Compound & Symmetry & System & Method & Remark & Result & lab value \\
\hline
Al$_2$BeCSi & #156 & 3 GPa & r2SCAN meta-GGA & - & lattice parameter along the a axis 3.551 Å; cell length c 6.485 Å; density 2.417 g/cc; nearest-neighbor distance averaged over all atoms 2.006 Å & - \\
wurtzite HgS & - & at the lattice parameters of CdS & DFT (PBEsol) & - & bulk modulus B$_0$ 71 GPa & unstrained HgS (cinnabar, P3121): bulk modulus = 19.4 GPa (powder, compressibility data) \\
bcc Cr & - & - & DFT (PBE) & - & D(E) averaged from about 0.2 eV below to about 0.2 eV above E$_F$ 0.692 states/eV per atom; mean magnitude of the group velocity on the Fermi surface 5.248 10⁵ m/s; Hill-averaged shear modulus G$_H$ 127.0 GPa; Young's modulus (Voigt–Reuss–Hill average) 328.6 GPa; C$_{11}$ 497.7 GPa; C$_{12}$ 150.1 GPa & shear modulus = 117 GPa (bcc), Young's modulus = 289 GPa (293 K), C11 = 350 GPa (bcc, single crystal, 298 K), C12 = 67.8 GPa (single crystal, 300 K) \\
zeta′-GaAg$_2$ & - & - & DFT (PBEsol) & - & average volume per atom 16.3 Å³/atom & - \\
SnCu & #194 & at the lattice parameters of AuSn & DFT (PBEsol) & - & C$_{13}$ 9.56 GPa; C$_{33}$ 43.75 GPa; C$_{44}$ 20.23 GPa; Poisson's ratio ν$_H$ in the Hill approximation 0.203; longitudinal acoustic velocity (polycrystalline average) 2.738 km/s; polycrystalline shear wave velocity 1.672 km/s & - \\
InSc$_2$Y$_2$N$_5$ & #160 & biaxially strained by +1% in the (0001) plane & DFT (PBEsol) & - & m$_e$* 0.34 mₑ & - \\
ZnSc2O4 & Fd-3m & +2% biaxial strain in the (001) plane, other dimensions held & DFT (PBEsol) & - & nearest-neighbor distance averaged over all atoms 2.070 Å; shortest Sc nearest-neighbour distance 2.111 Å; maximum distance from Sc to its first-shell neighbors 2.127 Å & - \\
4H-Si & - & +3% biaxial strain parallel to (11$\bar{2}$0), zero out-of-plane strain & DFT (PBEsol) & - & computed energy band gap 0.35 eV & unstrained Si (diamond structure, Fd-3m): band gap = 1.11 eV \\
In$_6$NBr$_3$ & #225 & - & PBE+D4 & - & average volume per atom 33.4 Å³/atom & - \\
FeIrMn$_6$N$_2$ & #225 & +2.4% biaxial strain parallel to (001), zero out-of-plane strain & DFT (PBE) & doubtful & nearest-neighbor distance averaged over all atoms 2.051 Å; shortest Mn nearest-neighbour distance 1.871 Å; maximum distance from Mn to its first-shell neighbors 1.916 Å & - \\
ordered GaP$_{0.75}$As$_{0.25}$ & #38 & - & DFT (PBEsol) & - & average volume per atom 20.7 Å³/atom & - \\
As$_3$InO$_4$Se$_2$ & #38 & - & DFT-LDA & - & D(E) averaged from about 0.2 eV below to about 0.2 eV above E$_F$ 0.099 states/eV per atom & - \\
NbW & I41/amd & - & AM05 & doubtful: it includes the strain energy of another functional's geometry & relative energy vs. Cmmm ordering 0.470 meV atom⁻¹ & - \\
ordered CuGa$_{0.5}$Al$_{0.5}$O$_2$ & #164 & at the lattice parameters of Cu$_2$InAlO$_4$ & HSE06 hybrid DFT & - & computed energy band gap 2.17 eV & unstrained CuGa0.5Al0.5O2 (alloy, R-3m): band gap = 2.84 eV (optical absorption) \\
L12 Ni3Mn & Pm-3m & +1% biaxial strain in the (111) plane & DFT (PBEsol) & - & average volume per atom 10.9 Å³/atom & unstrained Ni3Mn (Pm-3m): volume = 11.60 Å³/atom (diffraction) \\
NaCl & #194 & - & PET-OMat-S (machine-learned potential) & - & softest optical mode frequency at q = 0 (negative if unstable) 81.31 cm⁻¹ & - \\
Sn$_8$AuPd & #21 & biaxially strained by +2% in the (001) plane & r2SCAN meta-GGA & - & average volume per atom 25.2 Å³/atom & - \\
In$_2$Cu$_3$Ag$_3$ & #25 & ε_[100] = -1%, uniaxial & DFT (PBEsol) & - & average volume per atom 16.5 Å³/atom & - \\
ordered Mg$_{0.125}$Zn$_{0.875}$Se & #6 & - & DFT (PBEsol) & - & computed energy band gap 1.36 eV & - \\
Ga8P3NAs4 & R3m & - & r2SCAN meta-GGA & - & formation energy -0.38 eV/atom & - \\
TiSnPb$_2$O$_6$ & #25 & - & DFT (PBE) & - & static dielectric constant κ 44.9 & TiSnPb2O6 (alloy, P4mm): static permittivity = 941 (298 K, capacitance bridge) \\
InCuTe$_2$ & #160 & - & revTPSS & - & D(E) averaged from about 0.2 eV below to about 0.2 eV above E$_F$ 0.113 states/eV per atom & - \\
ZnCl$_2$ & #166 & - & r2SCAN+D3(BJ)-ATM & - & Hill-averaged shear modulus G$_H$ 12.86 GPa; Young's modulus (Voigt–Reuss–Hill average) 33.10 GPa; C$_{11}$ 82.88 GPa; C$_{12}$ 32.93 GPa; C$_{13}$ 7.86 GPa & - \\
orthorhombic SnSrO$_3$ & #62 & - & PBE0@PBE & - & computed energy band gap 4.17 eV & band gap = 3.93 eV \\